Simulation summary

monoclinic W$_{4}$Cr$_{3}$ (space group C2/m) was studied in MACE-MPA-0 (machine-learned potential) (remark: without LO-TO splitting), where its highest Γ-point phonon frequency equals 263 cm⁻¹.

rhombohedral CoNi$_{3}$ (space group R$\bar{3}$m) (under biaxial strain of +1.5% in the (0001) plane) was studied in r²SCAN, where its DOS near E$_{F}$ (about ±0.2 eV) equals 1.112 states/eV per atom, its average electron speed at the Fermi level equals 3.294 10⁵ m/s, its spin polarisation in the vicinity of the Fermi level equals -75.09 % and its largest single-site spin moment (m$_{max}$) equals 1.910 Bohr magnetons. As measured, unstrained CoNi3 (alloy, Fm-3m) has an ordered moment of 1.9 μB (for Co, neutron diffuse scattering).